Simulation summary

HSE12s predicts that rhombohedral V₂Mn₃CoSn₂ (R3m) (remark: doubtful) has a calculated band gap of 1.01 eV.
r²SCAN gives tetragonal ScRhCoSi₂ (I-4m2) a calculated band gap of 0.00 eV.
r2SCAN0 predicts that FePb2C6P6 (P-3) has a calculated band gap of 2.22 eV.
HSE06 predicts that cubic Zr₂MnS₄ (Fd-3m) (FM state) has a calculated band gap of 0.00 eV.
r²SCAN predicts that orthorhombic Ta₃W₃Ti₂ (Immm) has a calculated band gap of 0.00 eV.
rev-vdW-DF2 predicts that trigonal W₂CrSe₄Te₂ (P3m1) has a calculated band gap of 0.68 eV.
TASK gives monoclinic BeCd₂SSe₂ (Cm) a calculated band gap of 2.71 eV.
HSE06 gives rhombohedral RuNi₂Si₄ (R-3m) a calculated band gap of 0.00 eV.
r²SCAN predicts that NiSi2P3 (Imm2) (-3% uniaxial strain along [001]) has a calculated band gap of 0.00 eV.
WC gives cubic Ag₃Cd (Pm-3m) (in the unit cell of Ag₃In) a calculated band gap of 0.00 eV.
HSE06 predicts that tetragonal V₂ZrCo₃ (P4/mmm) has a calculated band gap of 0.00 eV.
HSE06 predicts that monoclinic ordered Zn₀.₅Cd₀.₅Sn₂O₃ (Pm) (pressure: 5 GPa) has a calculated band gap of 1.23 eV.
HSE06 gives Cu4Hg2SiGeS4Se4 (P1) (at 2 GPa) a calculated band gap of 1.16 eV.
rVV10 gives ZnY2GeN4 (I-42m) a calculated band gap of 0.50 eV.
HSE06 predicts that ilmenite ZnSnO₃ has a calculated band gap of 3.37 eV. Experimentally, it has a band gap of 3.7 eV (powder, optical absorption).
r²SCAN predicts that trigonal KMoOsO₆ (P-31c) has a calculated band gap of 0.28 eV.
r2SCAN+D3(BJ) predicts that triclinic C₁₂H₁₀Cl₂ZnN₂O₄ (P-1) (uniaxial [100] strain of -1.5%) has a calculated band gap of 2.50 eV.
vdW-DF2 gives orthorhombic IrF₂I₂ (Cmmm) a calculated band gap of 0.00 eV.
LDA gives ZnCs2CdF6 (P4/mmm) (at 3 GPa) a calculated band gap of 3.30 eV.
PBE0 gives trigonal ordered Ga₀.₆₂₅Al₀.₃₇₅Se₀.₆₂₅S₀.₃₇₅ (P3m1) (uniaxial [1-100] strain of +1.5%) a calculated band gap of 2.46 eV.
PBEsol gives cubic Pb₂CrReO₆ (Fm-3m) (remark: doubtful) a calculated band gap of 0.00 eV.
HSE06 gives orthorhombic ordered Cd₀.₄Zn₀.₆S₀.₄Se₀.₆ (Imm2) a calculated band gap of 1.97 eV.
PBEsol predicts that tetragonal Pb₃SnSe₂Te₂ (P4/mmm) (uniaxial [110] strain of -1.5%) has a calculated band gap of 0.00 eV.
r2SCANh gives trigonal ordered Si₀.₅Ge₀.₅ (P3m1) a calculated band gap of 1.18 eV. As measured, Si0.5Ge0.5 (alloy, amorphous) has an optical gap of 1.43 eV (film, hydrogenated a-Si,Ge:H, about 50 at.% Ge, magnetron sputtered, Tauc plot).